Task: estimate the DFT-PBEsol result for Ba2TiPtO6 in Fm-3m.
Answer: calculated bandgap 0.99 eV

Task: estimate the PBEsol+D3(BJ) result for BeO in Pm-3n (at 15 GPa).
Answer: calculated bandgap 5.39 eV
In experiments on BeO (wurtzite, P63mc) at ambient pressure, the band gap is 10.6 eV.